Simulation summary

DFT (PBEsol) predicts that tetragonal Ga$_3$B$_2$N$_5$ [I-4m2, no. 119] (shear strain of +3% between the [001] and [110] directions) (remark: doubtful) has an effective mass of electrons of 0.44 m0.
PW91 gives rhombohedral BiLi$_2$SbO$_6$ [R3, no. 146] an effective mass of electrons of 0.46 m0.
DFT (PBEsol) predicts that α-GaPO$_4$ [P3$_1$21, no. 152] (+1.5% (0001) biaxial strain) (remark: doubtful: the differences between the cells may be largely numerical noise or rounding) has an effective mass of electrons of 0.55 m0.
DFT (PBE) predicts that wurtzite MgTe [P6$_3$mc, no. 186] (+1.5% (0001) biaxial strain) has an effective mass of electrons of 0.17 m0.
DFT (PBE) predicts that monoclinic ordered PbS$_{0.5}$Se$_{0.5}$ [P2$_1$/m, no. 11] (+2.4% uniaxial deformation along [001]) (remark: doubtful) has an effective mass of electrons of 0.15 m0.
DFT-LDA gives tetragonal Pb$_2$CsCl$_5$ [I4/mcm, no. 140] (remark: doubtful: the result may have an error that comes from the set-up or the analysis) an effective mass of electrons of 0.60 m0.
DFT (PBEsol) predicts that rhombohedral WBa$_3$O$_6$ [R-3, no. 148] (+1.6% (0001) biaxial strain) has an effective mass of electrons of 1.01 m0.
DFT (PBE) predicts that HfTi3O8 [C2/m] (+1.5% uniaxial strain along [001], other dimensions held) (remark: doubtful) has an effective mass of electrons of 0.99 m0.
DFT-LDA gives trigonal AlGdO$_3$ [P3m1, no. 156] an effective mass of electrons of 0.35 m0.
GFN1-xTB (tight binding) gives monoclinic ordered WSe$_{1.75}$Te$_{0.25}$ [Cm, no. 8] (+2.4% (100) biaxial strain, out-of-plane dimension fixed) (remark: doubtful) an effective mass of electrons of 0.68 m0.
Experiment gives BiTeCl (P63mc) an electron mass of 0.2 m_e (doped, in the basal plane, Shubnikov-de Haas oscillations). DFT-LDA predicts that hexagonal BiTeCl [P6$_3$mc, no. 186] (+1.5% uniaxial deformation along [0001]) has an effective mass of electrons of 0.18 m0.
vdW-DF-C09 predicts that orthorhombic BrF$_3$ [Cmc2$_1$, no. 36] (+0.5% (001) biaxial strain) (remark: doubtful: it relaxed to a cell whose proportions differ from the given one's by over 8%) has an effective mass of electrons of 1.46 m0.
DFT (r2SCAN) predicts that monoclinic HfGa$_4$GeSi$_2$O$_{14}$ [Cm, no. 8] has an effective mass of electrons of 0.38 m0.
DFT (PBE) predicts that orthorhombic BeSrO$_2$ [Cmcm, no. 63] has an effective mass of electrons of 0.54 m0.
DFT (PBEsol) gives CaMg2Bi2 [P-3m1] an effective mass of electrons of 0.04 m0.
DFT (r2SCAN) predicts that matlockite-type SrFBr [P4/nmm, no. 129] has an effective mass of electrons of 0.52 m0.
r2SCAN+rVV10 predicts that rhombohedral MgSiO$_3$ [R3c, no. 161] has an effective mass of electrons of 0.43 m0.
PBE+D3(BJ) predicts that 1T-SnSSe has an effective mass of electrons of 0.32 m0.
DFT (PBEsol) predicts that tetragonal SnTiBa$_2$O$_6$ [P4/mmm, no. 123] has an effective mass of electrons of 0.39 m0.
DFT (PBEsol) predicts that tetragonal ordered Hf$_{0.25}$Zr$_{0.75}$O$_2$ [I-42m, no. 121] (+1.6% (110) biaxial strain) has an effective mass of electrons of 0.96 m0.
DFT (PBE) gives monoclinic SnCl$_4$ [P2/c, no. 13] an effective mass of electrons of 0.72 m0.
DFT (PBE) gives Cu2CaO2 [I41/amd] an effective mass of electrons of 0.26 m0.
DFT (PBEsol) gives GeSi2N4 [Pm] (+3% biaxial strain in the (001) plane, other dimensions held) an effective mass of electrons of 0.37 m0.
GFN1-xTB (tight binding) predicts that WMo3S4Se4 [Pm] (remark: doubtful: it relaxed to a cell whose proportions differ from the given one's by over 8%) has an effective mass of electrons of 1.03 m0.
DFT (PBE) predicts that tetragonal AlScO$_3$ [I4/mcm, no. 140] has an effective mass of electrons of 1.25 m0.
PBE+D3(BJ) gives In3GaSe4 [P3m1] (-2% uniaxial strain along [11-20]) an effective mass of electrons of 0.09 m0.
GLLB-SC gives orthorhombic ordered Ge$_{0.5}$Si$_{0.5}$O$_2$ [Cmmm, no. 65] (+2% uniaxial deformation along [100]) an effective mass of electrons of 0.38 m0.
DFT (PBEsol) predicts that W3MoSe8 [P-6m2] (-0.5% biaxial strain in the (0001) plane) has an effective mass of electrons of 0.45 m0.
DFT (PBE) predicts that orthorhombic Ti$_2$LuNaO$_6$ [Amm2, no. 38] (remark: doubtful) has an effective mass of electrons of 1.95 m0.
DFT-LDA gives scheelite-type NaO$_4$I [I4$_1$/a, no. 88] an effective mass of electrons of 0.51 m0.
DFT-LDA gives NaCaBr3 [Pm-3m] an effective mass of electrons of 0.40 m0.
DFT (PBE) predicts that rhombohedral ordered SrS$_{0.25}$Se$_{0.75}$ [R-3m, no. 166] has an effective mass of electrons of 0.40 m0.